crystal	space group	case	theory	remark	result	expt.
Cs<sub>2</sub>KIrF<sub>6</sub>	Fm-3m	Pb-on-Ir substitution, 1/4 substitution	PBEsol	doubtful: this method may have relaxed the cell to another structure than the given one	theoretical largest E<sub>g</sub> near the Fermi energy 2.328 eV	-
CoNiSi	Pnma	(110) face, film thickness 4.4 Å	HSE03	doubtful: it includes the strain energy of another functional's geometry	surface energy σ 1.45 J m-2	-
Y<sub>2</sub>I<sub>3</sub>	C2/m	La-on-Y substitution (9-fold site), 1/12 substitution	rVV10	-	energy of substitution -0.04 eV	-
BaLa<sub>2</sub>Zn<sub>3</sub>	P4/mmm	neutral Zn on the La site, 24-atom supercell	PBEsol	-	N(E) within ~0.4 eV of E<sub>F</sub> 0.911 states/eV per atom	-
BaRuO<sub>3</sub>	P6<sub>3</sub>mc	F-on-O substitution, F doping level: 16.7%	r²SCAN+SOC	-	N(E) within ~0.4 eV of E<sub>F</sub> 0.472 states/eV per atom	-
A15 Ti<sub>3</sub>Ir	-	Ta-on-Ti substitution, 1/24 substitution	PBEsol	-	N(E) within ~0.4 eV of E<sub>F</sub> 1.262 states/eV per atom	-
YGe<sub>3</sub>	Cmcm	(100) face, film thickness 4.0 Å	HSE06	doubtful	work function φ 4.10 eV	-
NaAg2Cl3	I4/mmm	(100) surface, 5.8 Å film	r2SCAN	-	theoretical minimum direct energy gap 2.043 eV	-
Co<sub>2</sub>NiAl<sub>5</sub>	R-3m	Hg-on-Al substitution (site 3 of 3), Hg doping level: 5%	r2SCAN	-	lattice parameter a 2.728 Å; unit-cell edge length c 51.93 Å; average distance from the impurity site to the 12 nearest atoms 2.836 Å; ΔV/V (per-atom volumes) 1.606 %	-
RbHgSbSe<sub>3</sub>	P2<sub>1</sub>/c	-	PET-OMAD-S (machine-learned potential)	-	V/N 30.5 Å3/atom	volume 30.79 Å³/atom (diffraction)
SnSb<sub>3</sub>	Pmm2	Si-on-Sb substitution (next to 2 Sb and 4 Sn), 1/24 substitution	PET-MAD-S 1.6 (machine-learned potential)	-	energy of substitution 1.05 eV	-
Ni<sub>2</sub>ZrGe<sub>2</sub>	P4/nmm	Ga-on-Ge substitution (5-fold site), 1/16 substitution	PBEsol	-	N(E) within ~0.4 eV of E<sub>F</sub> 0.544 states/eV per atom	-
Mg3CdZn3O7	Cm	neutral O vacancy (site 4 of 7), 28-atom cell, from the pure elements	r2SCAN	-	defect formation enthalpy ΔH<sub>f</sub> 3.43 eV	-
Pt<sub>2</sub>Cu<sub>3</sub>	P4<sub>2</sub>/m	neutral vacant Pt site, 40-atom supercell, Cu-rich conditions	PBEsol	-	defect formation enthalpy ΔH<sub>f</sub> 1.15 eV	-
omega-phase Ti	-	substitutional Ge dopant (14-fold site), 1/36 substitution	PBEsol	-	N(E) within ~0.4 eV of E<sub>F</sub> 1.124 states/eV per atom	-
VPd<sub>14</sub>Ga	P4/mmm	-	r2SCAN	-	lattice parameter a 5.523 Å; unit-cell edge length c 7.705 Å	-
Ca<sub>3</sub>SnSe<sub>4</sub>	P4/mmm	-	r²SCAN+SOC	-	E<sub>form</sub> -1.83 eV/atom	-
SnZrO3	R-3	-	TASK	-	hole conductivity effective mass (directional harmonic mean) 0.614 m0	-
BaZnSn	P6<sub>3</sub>/mmc	(11-20) face, film thickness 7.0 Å	PBEsol	-	N(E) within ~0.2 eV of E<sub>F</sub> 0.663 states/eV per atom	-
LaHfAu<sub>2</sub>Ga<sub>2</sub>	Amm2	neutral vacant Ga site, 24-atom supercell	HSE06	doubtful: the average over energy may be far from the value at the Fermi level itself, and can even change the other way	N(E) within ~0.4 eV of E<sub>F</sub> 0.493 states/eV per atom	-
MoCo<sub>3</sub>Si<sub>4</sub>	R3	Al-on-Si substitution (next to 6 Co, 1 Mo and 6 Si), 1/16 substitution	r²SCAN-L	doubtful: it includes the strain energy of another functional's geometry	energy of substitution -0.15 eV	-
AgAlS<sub>2</sub>	P3m1	Mo-on-Ag substitution, 1/9 substitution	HSE06	-	theoretical largest E<sub>g</sub> near the Fermi energy 1.502 eV; theoretical electronic gap between occupied and empty levels 1.502 eV; total magnetic moment per cell 5 Bohr magnetons; maximum site-projected spin moment 3.161 Bohr magnetons	AgAlS2 (I-42d): band gap 3.19 eV (the energy of the direct band-edge exciton, at 300 K, by thermoreflectance spectroscopy, on a single crystal)
TaRh3	P63/mmc	-	r2SCAN	-	E<sub>form</sub> -0.62 eV/atom	-
Pd3Se4	P-1	-	vdW-DF2	-	N(E) within ~0.4 eV of E<sub>F</sub> 0.489 states/eV per atom	-